{"compound": "ScAlO3", "space_group": "R3c", "lab value": "ScAlO3 (perovskite, Pnma): shear modulus = 140 GPa (isotropic aggregate)", "method": "MACE-MPA-0+D3(BJ) (machine-learned potential)", "shear modulus (Hill average) [GPa]": 105.2, "Young's modulus (Hill average) [GPa]": 264.9, "elastic constant C11 [GPa]": 378.5, "elastic constant C12 [GPa]": 166.2, "elastic constant C13 [GPa]": 95.04, "elastic constant C33 [GPa]": 243.7}
{"compound": "ordered Cd0.5Zn0.5Te", "space_group": "R3m, no. 160", "system": "-4.5% biaxial strain in (0001), no Poisson relaxation", "method": "PBEsol", "mean in-plane stress, positive in tension [GPa]": -5.736}
{"compound": "orthorhombic NiGe", "space_group": "Pnma, no. 62", "system": "+2% biaxial strain in (010), no Poisson relaxation", "method": "rev-vdW-DF2", "calculated band gap [eV]": 0.0}
{"compound": "ordered Hf0.5Ti0.5SnO4", "space_group": "P3m1, no. 156", "system": "uniaxial [0001] strain of +1.5%", "method": "PBE", "mean transverse strain [%]": -0.597}
{"compound": "zinc-blende ZnS", "space_group": "F-43m", "system": "+3% biaxial strain in the (001) plane, other dimensions held", "lab value": "unstrained ZnS (F-43m): highest zone-centre phonon = 277.5 cm⁻¹ (16 K, Raman scattering)", "method": "Stillinger-Weber (force field)", "remark": "without LO-TO splitting", "highest zone-center phonon [cm⁻¹]": 449}
{"compound": "La2CuVO6", "space_group": "P4/mmm, no. 123", "method": "PBEsol", "density [g/cm³]": 6.985, "mean distance to the nearest neighbour [Å]": 2.047, "lattice constant a [Å]": 3.792, "lattice constant c [Å]": 8.075, "mean distance from the Cu site to its 6 nearest neighbours [Å]": 1.975}
{"compound": "IrSi", "space_group": "P213", "lab value": "IrSi (Pnma): volume = 13.99 Å³/atom (diffraction)", "method": "PET-MAD-S 1.6 (machine-learned potential)", "volume [Å³ per atom]": 13}
{"compound": "HfZrTiO6", "space_group": "Imm2, no. 44", "method": "MACE-MPA-0 (machine-learned potential)", "remark": "without LO-TO splitting", "highest zone-center phonon [cm⁻¹]": 644}